Calculated properties

r2SCAN+rVV10 with independent particles and HSE06's gap, at long wavelengths run on triclinic Bi2OCl2F2 in P-1, gap: HSE06, wavelength: 589, thickness: 500 finished: zero-frequency IPA refractive index n(0) = 2.08, Δn(ω→0) in the IPA = 0.145
DFT-r2SCAN run on beta-Na2ThF6 finished: clamped-ion permittivity ε∞ computed with the r2SCAN functional = 2.29
DFT-PBE run on tetragonal Be6Si3N8 in P-4m2 finished: crystallographic density Dx = 3.10 g/cc, cohesive energy per atom = 5.71 eV/atom
r2SCAN+rVV10 run on BeB2O4 in C2/c finished: magnetic moment per atom = 0.0 Bohr magnetons per atom
r2SCAN+U fit to orders, mean field run on cubic perovskite TlNiF3, transition: Néel finished: Néel temperature in the mean-field approximation from a fit to the energies of magnetic configurations = 224 K
r2SCAN+D3 run on monoclinic Mg(ClO4)2·2H2O in C2/m finished: computed minimum direct band gap = 6.53 eV
r2SCAN with independent particles and HSE06's gap, at 589 nm run on rhombohedral lanthanum gallate, gap: HSE06, wavelength: 589, thickness: 500 finished: n at 589 nm (for ħω < direct Eg) = 2.10, birefringence Δn at 589 nm for a photon energy below the direct gap = 0.048
DFT-r2SCAN run on V6ReIr in Pm-3 finished: crystallographic density Dx = 10.47 g/cc, E_hull (compound itself excluded from the hull) = 33 meV/atom, cohesive energy per atom = 5.74 eV/atom, density of states at the Fermi energy = 0.83 per eV per atom
r2SCAN+rVV10 run on triclinic CuScMoCl7 in P-1 finished: magnetic moment per atom = 0.0 Bohr magnetons per atom
DFT-PBE run on NdTe2 in I4/mmm finished: volume = 31 Å3/atom [expt.: NdTe2 (P4/nmm): volume = 29.30 Å³/atom (diffraction)]
PET-MAD, harmonic (on a structure that the potential relaxed and DFT didn't) run on rhombohedral Ni2Te in R-3m finished: MLIP-predicted lowest ω_opt(Γ) (< 0 if imaginary) = 59 cm-1, MLIP highest zone-center phonon frequency without the non-analytical correction = 266 cm-1, lowest phonon frequency at cell-doubling wavevectors from a machine-learning potential (negative if imaginary) = -30 cm-1, largest imaginary phonon frequency from a machine-learning potential (given as negative, 0 if none) = -30 cm-1, maximum phonon frequency (machine-learning potential) = 272 cm-1
DFT-r2SCAN run on monoclinic Fe5CoB2 in C2/m finished: maximum local magnetic moment = 2.97 μB, magnetic polarization J = 2.12 T, absolute spin polarisation at the Fermi level = 16 %, energetic preference for ferromagnetism over the lowest-lying alternative ordering = 52 meV per magnetic atom
DFT-r2SCAN run on tetragonal GdScAl2 in P4/mmm finished: bulk modulus B0 = 70 GPa
r2SCAN+rVV10 run on tetragonal ordered MgTe0.5S0.5 in I-42d finished: crystallographic density Dx = 3.16 g/cc, E_hull (compound itself excluded from the hull) = 55 meV/atom, cohesive energy per atom = 3.61 eV/atom
DFT-r2SCAN run on Cu2(AsO4)F in C2/c finished: crystallographic density Dx = 4.84 g/cc, cohesive energy per atom = 4.06 eV/atom
DFT-r2SCAN run on Bi2TcO5 in C2/m finished: computed minimum direct band gap = 1.56 eV